rhombohedral VPbO2 (R-3m), uniaxial strain ∥ [11-20]: +2% | HSE06 | calculated E_gap 0.00 eV
trigonal Al2AsSb (P3m1), (0001)-plane biaxial strain: -0.5% | HSE06 | calculated E_gap 1.01 eV
monoclinic Ca6S5Se (C2/m), uniaxial strain ∥ [100]: -2% | HSE06 | calculated E_gap 3.20 eV
tetragonal aluminum sulfide (Al2S3) (I4_1md), keeping the Ga2S3 lattice | r2SCAN | calculated E_gap 3.72 eV [experimental value: unstrained Al2S3 (wurtzite): band gap = 4.1 eV (298 K)]
tetragonal BaMoN2 (P4/nmm), keeping the BaSnN2 lattice | HSE06 | calculated E_gap 0.00 eV
orthorhombic Co4ZrTaSi4 (Cmmm), (001)-plane biaxial strain: -1.6% | r2SCAN | calculated E_gap 0.00 eV
rhombohedral MgCu2S2 (R-3m), keeping the MgCu2Se2 lattice | r2SCAN | calculated E_gap 0.65 eV
rhombohedral BaTiO3 (R3m), at 15 GPa | LDA | calculated E_gap 1.93 eV [experimental value: BaTiO3 (P4mm) at ambient pressure: band gap = 3.2 eV]